| Crystal | Symmetry | System | measured | Theory | Remark | Result |
|---|---|---|---|---|---|---|
| LaMoC2 | #194 | - | - | r2SCAN meta-GGA | - | volume 14.4 Å³ per atom |
| AgInPo2 | I-42d | - | - | HSE06 hybrid DFT | - | volume 37.5 Å³ per atom |
| Na3Mn4Sb4 | #99 | double counting: fixed, kelvin: 600 | - | PBEsol+DMFT at 600 K with a fixed double counting | - | magnetic ions' share of the states at the poorer edge of the gap by DMFT, taken as 0 if there is no gap or a wide band sets it 0.0 % |
| Mg2P | P-3m1 | - | - | r2SCAN meta-GGA | - | formation energy -0.53 eV per atom |
| CaSnF6 | Fm-3m | - | - | r²SCAN+U | - | volume 18.7 Å³ per atom |
| Ba3Ag2AuBi3 | #63 | - | - | r2SCAN meta-GGA | - | formation energy -0.84 eV per atom |
| D019 Fe3Ga | #194 | - | Fe3Ga (Pm-3m): volume = 12.45 Å³/atom (diffraction) | DFT (PBE) | - | volume 12.1 Å³ per atom |
| V2CrP3 | #182 | - | - | DFT (PBEsol) | - | net magnetic moment 0.00 μB per atom |
| NbVCo2Si2 | #31 | - | - | DFT (PBEsol) | - | net magnetic moment 0.00 μB per atom |
| Na2FeF6 | #136 | - | - | r²SCAN+U | the magnetic order is undecided | largest atomic moment 3.29 μB; magnetisation 0.39 T; lead of parallel spins over the best other order -0.1 meV per magnetic atom |
| Tl3TaSe6 | #5 | - | - | r2SCAN meta-GGA | - | formation energy -0.53 eV per atom |
| KHg4Sb3 | #166 | - | - | r2SCAN meta-GGA | - | density 7.65 g/cm³; energy above competing phases 94 meV/atom; cohesive energy 1.38 eV/atom; states at Fermi level 0.175 per eV per atom |
| Zr5GaSb3 | #63 | - | - | r2SCAN meta-GGA | - | volume 21.6 Å³ per atom |
| NaBeSb | #129 | - | NaBeSb (P63/mmc): volume = 23.10 Å³/atom (diffraction) | HSEsol | - | volume 20.8 Å³ per atom |
| magnesium tungstate | #63 | - | - | r2SCAN meta-GGA | - | net magnetic moment 0.00 μB per atom |
| Sc3Ti(BO3)4 | R32 | - | - | DFT (PBE) | - | largest atomic moment 0.69 μB; magnetisation 0.06 T; lead of parallel spins over the best other order 0.0 meV per magnetic atom |
| NaLi5B2N4 | #4 | - | - | r2SCAN meta-GGA | - | volume 9.9 Å³ per atom |
| Na5LiO3 | #12 | - | - | DFT (PBE) | - | formation energy -1.26 eV per atom |
| LiTaTeO6 | #2 | - | - | r2SCAN meta-GGA | - | formation energy -2.07 eV per atom |
| Li2NiIO6 | P1 | - | - | r²SCAN+U | the magnetic order is undecided | net magnetic moment 0.10 μB per atom |
| LuAP | #167 | - | - | r²SCAN+D3 | - | volume 9.8 Å³ per atom |
| EuOS | #64 | - | - | r2SCAN meta-GGA | - | formation energy -2.39 eV per atom |
| M-type LuTaO4 | C2/c | - | LuTaO4 (phase not stated): density = 9.75 g/cm³ | DFT (PBE) | - | density 9.55 g/cm³; energy above competing phases 9 meV/atom; cohesive energy 7.34 eV/atom |
| Mn3CrF10 | #2 | - | - | DFT (PBE) | - | calculated band gap 0.44 eV |